DFT results

* tetragonal AuPd<sub>3</sub>Zr<sub>2</sub> (P4mm, #99): r2SCAN mean Bader charge (Zr) 1.77 e, mean Bader charge (Pd) -0.86 e, mean Bader charge (Au) -0.96 e
* monoclinic InMn<sub>2</sub>TlCl<sub>6</sub> (C2/c, #15): r2SCAN+U+rVV10 mean Bader charge (Tl) 0.76 e, mean Bader charge (Mn) 1.42 e, mean Bader charge (In) 0.80 e, mean Bader charge (Cl) -0.74 e
* trigonal Sn<sub>2</sub>TiSc<sub>3</sub>C<sub>2</sub> (P3m1, #156): r2SCAN interband ε2 (0.5 eV) 44, interband ε2 (0.75 eV) 24, interband ε2 (1 eV) 21, interband ε2 (1.25 eV) 19, interband ε2 (1.5 eV) 22, interband ε2 (2 eV) 17
* tetragonal Ga<sub>2</sub>Ru<sub>2</sub>La (I4/mmm, #139): r2SCAN electrons per atom (filled shells, Ga 4s) 1.1, band centre from the Fermi level (filled shells, Ga 4s) -6.63 eV, electrons per atom (filled shells, Ga 4p) 2.1, band centre from the Fermi level (filled shells, Ga 4p) -2.58 eV
* Ti5Ta2Pd (Fmm2): r2SCAN magnetisation 0.016 T, spin polarisation at Fermi level 5 %
* triclinic C<sub>10</sub>H<sub>16</sub>N<sub>4</sub>O<sub>7</sub>Zn (P-1, #2): r2SCAN+rVV10 electron effective mass 5.80 m_e
* monoclinic CaSrBa<sub>2</sub>S<sub>4</sub> (P2/m, #10): r2SCAN+rVV10 electron effective mass 0.47 m_e
* hexagonal SnCuZr<sub>4</sub>C<sub>2</sub> (P-6m2, #187): r2SCAN mean interband ε2 from 800 to 2500 nm 35
* triclinic C<sub>8</sub>H<sub>21</sub>NO<sub>4</sub>S (P-1, #2): r2SCAN + SOC valence spin splitting 0.00 meV, valence spin splitting coefficient α 0.00 eV Å, conduction spin splitting 0.00 meV, conduction spin splitting coefficient α 0.00 eV Å
* BaCuSn2S4 (Cmcm): r2SCAN unscreened plasma energy of free electrons 2.30 eV, least unscreened plasma energy over polarisations 1.84 eV, lowest plasmon 13.93 eV, interband onset 0.41 eV, sunlight absorbed by an opaque piece 69 %, daylight through a 10 nm film 59 %
* hexagonal Sn<sub>2</sub>Pd<sub>4</sub>SrBa (P-6m2, #187): r2SCAN formation energy -0.73 eV/atom
* tetragonal Co<sub>2</sub>TiZr (P4/mmm, #123): r2SCAN site moments (Zr) -0.14 μB, site moments (Ti) -0.34 μB, site moments (Co) 1.45 μB
* monoclinic U<sub>2</sub>S<sub>3</sub>I<sub>2</sub> (C2/m, #12): r2SCAN+rVV10 sizes of spin moments (with spin-orbit coupling, U) 1.79 μB, net spin moment (with spin-orbit coupling) 3.79 μB per formula unit
* monoclinic Np<sub>2</sub>ScBa<sub>3</sub>O<sub>9</sub> (Cm, #8): r2SCAN shifted to the HSE06 gap refractive index at 589 nm (at 14° from a) 2.07, refractive index at 589 nm (along b) 2.08, refractive index at 589 nm (at 15° from c) 2.10
* tetragonal NiCoLaSi<sub>2</sub> (I-4m2, #119): r2SCAN electrons per atom (filled shells, Ni 3d) 8.8, band centre from the Fermi level (filled shells, Ni 3d) -2.33 eV, electrons per atom (filled shells, Si 3p) 3.0, band centre from the Fermi level (filled shells, Si 3p) -3.21 eV
* triclinic VCl<sub>5</sub> (P-1, #2): r2SCAN+rVV10 field gradient Vzz (V) -4.57 ×10²¹ V/m², field gradient's asymmetry (V) 0.53, quadrupole coupling size (V) 5.74 MHz, highest NQR line (V) 1.19 MHz
* monoclinic Mo<sub>2</sub>Ba<sub>5</sub>O<sub>10</sub> (Cc, #9): r2SCAN+U bulk over shear modulus 2.58, longitudinal sound speed 4.40 km/s, transverse sound speed 2.23 km/s, mean sound speed 2.49 km/s, Debye temperature 290 K, minimum lattice thermal conductivity 0.75 W/(m K)
* monoclinic NpU<sub>2</sub>Cs<sub>3</sub>Se<sub>6</sub> (C2/m, #12): r2SCAN+rVV10 volume 33.9 Å³/atom
* orthorhombic AuWNb<sub>14</sub> (Cmmm, #65): r2SCAN absorption of a small sphere in water (400 to 700 nm) 13 μm²/μm³, absorption of a small sphere in water (700 to 1350 nm) 3.4 μm²/μm³
* D022 VPd3 (I4/mmm): r2SCAN magnetic moment 0.00 μB/atom
* tetragonal PtU<sub>2</sub>Sb<sub>4</sub> (P-4m2, #115): HSE06 calculated band gap 0.00 eV
* CsMn2PdBr8 (P-1): r2SCAN+U+rVV10 energy above hull 88 meV/atom, density 4.57 g/cm³
* Ag2P2O7 (C2/m): r2SCAN volume 12.7 Å³/atom
* BaRuTaO6 (P312): r2SCAN distance to the next valence band of its spin 0.07 eV
* SrSbS2F (P4/nmm): r2SCAN+rVV10 shifted to the HSE06 gap onset of direct absorption at 10 per μm 0.89 eV, efficiency of an ideal solar cell 0.5 μm thick by direct absorption 13.1 %
* hexagonal PbTe (P6<sub>3</sub>/mmc, #194): r2SCAN+rVV10 volume 42.2 Å³/atom [measured: PbTe (Fm-3m): volume = 33.73 Å³/atom (diffraction)]
* orthorhombic BiPdMg<sub>2</sub> (Pmma, #51): r2SCAN interband ε2 (3 eV) 10, interband ε2 (5 eV) 4.0
* orthorhombic V<sub>2</sub>Ba<sub>5</sub>O<sub>4</sub>S<sub>8</sub> (Cmce, #64): r2SCAN volume 24.2 Å³/atom
* orthorhombic Ga<sub>3</sub>Rh<sub>4</sub>Mg (Pmmm, #47): r2SCAN field gradient Vzz (Mg) 0.57 ×10²¹ V/m², field gradient's asymmetry (Mg) 0.86, quadrupole coupling size (Mg) 2.76 MHz, highest NQR line (Mg) 0.748 MHz
* C23H34O3 (P1): r2SCAN+rVV10 shifted to the HSE06 gap onset of direct absorption at 1 per μm 4.75 eV, calculated onset above band gap 0.03 eV, onset of direct absorption at 10 per μm 5.10 eV, direct absorption at 589 nm 0.00 per μm, efficiency of an ideal solar cell 0.5 μm thick by direct absorption 0.0 %
* tetragonal Cs<sub>10</sub>Te<sub>4</sub>Se (I4/m, #87): r2SCAN+rVV10 volume 55.9 Å³/atom
* tetragonal CuNi<sub>2</sub>Sc<sub>2</sub> (P4/mbm, #127): r2SCAN width of hyperbolic range 0.00 eV, mean interband ε2 from 800 to 2500 nm 37